Q: What does PET-OMAD-S (machine-learned potential) give for tetragonal Cu6NbSe8Ta in #111 (remark: without LO-TO splitting)?
A: The maximum zone-center phonon frequency (no LO-TO splitting) is 309 cm-1.

Q: What does GGA-PBE give for tetragonal Au2O4PbPd in #119 (remark: without LO-TO splitting)?
A: The maximum zone-center phonon frequency (no LO-TO splitting) is 448 cm-1.

Q: What does MACE-MPA-0 (machine-learned potential) give for orthorhombic CoNi2Ru in #65 (remark: without LO-TO splitting)?
A: The maximum zone-center phonon frequency (no LO-TO splitting) is 242 cm-1.

Task: estimate the non-SCC DFTB (tight binding) result for orthorhombic O2Si in #33 (uniaxial strain ∥ [001]: +1.6%, transverse dimensions constant) (remark: without LO-TO splitting).
Answer: maximum zone-center phonon frequency (no LO-TO splitting) 1182 cm-1
Experiment gives unstrained O2Si (rutile (stishovite), P42/mnm) a highest zone-centre phonon of 967 cm⁻¹ (Raman scattering).

Q: What does SevenNet-0 (machine-learned potential) give for HfNbSi2O8 in I-4 (remark: without LO-TO splitting)?
A: The maximum zone-center phonon frequency (no LO-TO splitting) is 797 cm-1.

Q: What does MACE-MPA-0 (machine-learned potential) give for monoclinic Ba2O9Pb3Sr in #6 (remark: without LO-TO splitting)?
A: The maximum zone-center phonon frequency (no LO-TO splitting) is 575 cm-1.

Q: What does MACE-MPA-0 (machine-learned potential) give for Mg2CdZn2O5 in Imm2 (remark: without LO-TO splitting)?
A: The maximum zone-center phonon frequency (no LO-TO splitting) is 563 cm-1.

Task: estimate the GGA-PBEsol result for tetragonal Si5Sn in #119 (using the GeSi5 cell parameters) (remark: doubtful: differences from other cells or methods may come from unequal k-meshes, smearings or other settings; without LO-TO splitting).
Answer: maximum zone-center phonon frequency (no LO-TO splitting) 521 cm-1